compound	space group	system	functional	remark	volume [Å³/atom]	observed
Hf4Pt4Zn3Hg	P-1	-	MACE-MPA-0 (machine-learned potential)	-	17.7	-
SrMgMnPt2	I-4m2	-	PET-OMat-S (machine-learned potential)	not the ground state	21.1	-
rutile-type iridium dioxide	-	+2% uniaxial strain parallel to [110]	PBEsol	-	10.7	unstrained IrO2 (P42/mnm): volume = 10.68 Å³/atom (diffraction)
InGa2Al2N5	Imm2	-	PBEsol	-	11.7	-
Ba3GaO	Pm-3m	-	TPSS	-	31.8	-
Heusler MnPd2Ge	-	-	MACE-MPA-0 (machine-learned potential)	-	15.2	-
InSn	Pm-3m	-	PET-MAD-S 1.6 (machine-learned potential)	-	26.4	-
TaRe	Pm-3m	-	r2SCAN	-	16.2	-
ordered Cd0.6Hg0.4S	R3m	-1% uniaxial strain parallel to [0001]	r2SCAN+D3(BJ)	-	25.2	-
MgAg2SiS4	P-42m	-	PET-OMAD-S (machine-learned potential)	-	21.1	-
MnAl (manganese aluminum)	P4/mmm	-	HISS	doubtful	15.2	-
Nb3C2	P4/mbm	-	AM05	-	11.8	-
Rh2ZnAl	P4/mmm	-	LDA	-	12.8	-
SnPb2CGe2	I-4m2	-	OFR2	-	25.8	-
BaSrAgGe	R3m	-	optB88-vdW	-	38.1	-
V2MoMn	P4/mmm	-	SevenNet-0 (machine-learned potential)	-	13.2	-
Co2PtAl3	P4/mmm	-	LDA	-	12.0	-
BaZnGaSi2	I-4m2	-	PBEsol	-	20.3	-
HfTa3Nb2C3	P3m1	-	PBEsol	-	14.0	-
orthorhombic tungsten monophosphide	-	-1% uniaxial strain parallel to [100]	r2SCAN+SOC	-	14.5	unstrained WP (Pnma): volume = 14.39 Å³/atom (diffraction)
ordered Ga0.2Al0.8P	I-4m2	-	GFN1-xTB (tight binding)	-	21.6	-
tetragonal AGS	-	-	MS0	-	21.6	volume = 21.15 Å³/atom (diffraction)
Rb2CsKAg4S4	C2/m	-	PBEsol	-	26.3	-
Ba2IrZnN	P4/mmm	+2% uniaxial strain parallel to [110]	N12	-	24.9	-
BaHfAs2O8	C2/m	at a pressure of 16 GPa	r2SCAN+D3(BJ)-ATM	-	12.4	-
V2SbS	R3m	-	MACE-MPA-0 (machine-learned potential)	-	16.7	-
MAX-phase Ta2GaC	-	(0001)-plane biaxial strain: +1.2%	r2SCAN+rVV10	-	14.2	-
Ta2MoC2Si	I4mm	-	PBEsol	-	13.2	-
VHfCN	P4/nmm	-	MACE-MPA-0 (machine-learned potential)	-	10.7	-
B2 CoZr	-	-	LDA	not the ground state	15.0	volume = 16.29 Å³/atom (diffraction)
Na2Cu2ZrTe4	C2/m	-	r2SCAN	-	25.8	-
MgCd7SSe7	P3m1	(0001)-plane biaxial strain: -1.5%	HSE06	-	27.7	-